First-principles data

formula  space group  case  method  result  expt.
Ge3Si3N8  Pm  C substituting for N (site 1 of 8), 12.5% C  DFT-PBEsol  a-axis lattice constant 8.014 Å; length of lattice vector b 2.982 Å; lattice parameter c 8.033 Å; mean dopant-site bond length (CN = 3) 1.873 Å; volume change per atom 2.544 %  -
Sn3S5Se  P3m1  I substituting for Se, 1 in 4  PBE+D3(BJ)  a-axis lattice constant 3.709 Å; lattice parameter c 17.83 Å; mean dopant-site bond length (CN = 3) 3.027 Å; volume change per atom 1.896 %  -
Sc3InAlN5  Imm2  -  DFT-PBE  a-axis lattice constant 3.154 Å; length of lattice vector b 4.525 Å; lattice parameter c 15.82 Å  -
strontium nitride Sr2N  R-3m, rhombohedral  substitutional B on the N site (B_N), 8.33% B  DFT-PBEsol  a-axis lattice constant 3.836 Å; lattice parameter c 20.68 Å; mean dopant-site bond length (CN = 6) 2.752 Å; volume change per atom 1.925 %  -
SiGe  P3m1, trigonal  substitutional In on the Si site (In_Si) (site 2 of 4), 1 in 16  DFT-PBE  a-axis lattice constant 3.969 Å; lattice parameter c 13.08 Å; mean dopant-site bond length (CN = 4) 2.569 Å; volume change per atom 1.976 %  -
magnesium zinc oxide MgZn2O3  Cm, monoclinic  -  DFT-PBE  a-axis lattice constant 11.93 Å; length of lattice vector b 3.294 Å; lattice parameter c 7.736 Å  -
magnesium yttrium sulfide MgY2S4  I4_1/amd, tetragonal  substitutional Ti on the Y site (Ti_Y), 1 in 8  DFT-PBEsol  a-axis lattice constant 7.744 Å; lattice parameter c 10.92 Å; mean dopant-site bond length (CN = 6) 2.513 Å; volume change per atom -2.778 %  -
Cr  Im-3m, cubic  substitutional Ti (Ti_Cr), 12.5% Ti  DFT-PBEsol  a-axis lattice constant 2.852 Å; mean dopant-site bond length (CN = 8) 2.470 Å; volume change per atom 4.028 %  -
Ag-In compound AgIn  P-6m2, hexagonal  -  DFT-PBE  a-axis lattice constant 3.241 Å; lattice parameter c 4.688 Å  -
Mn-Fe-Al compound MnFe2Al  Immm, orthorhombic  substitutional Ga on the Al site (Ga_Al), under +0.75% of biaxial strain in the (100) plane ({110} on the underlying cubic axes), 1 in 8  DFT-PBEsol  a-axis lattice constant 3.945 Å; length of lattice vector b 3.990 Å; lattice parameter c 5.628 Å; mean dopant-site bond length (CN = 8) 2.435 Å; volume change per atom 0.021 %  -
otavite (CdCO3)  -  substitutional Ga on the Cd site (Ga_Cd), 25% Ga  DFT-PBE  a-axis lattice constant 4.967 Å; lattice parameter c 16.62 Å; mean dopant-site bond length (CN = 6) 2.253 Å; volume change per atom -1.870 %  -
niobium arsenide NbAs  I4_1md, tetragonal  -  DFT-PBEsol  a-axis lattice constant 3.441 Å; lattice parameter c 11.58 Å  a = 3.454, c = 11.684 Å (tetragonal, powder, 300 K, synchrotron XRD)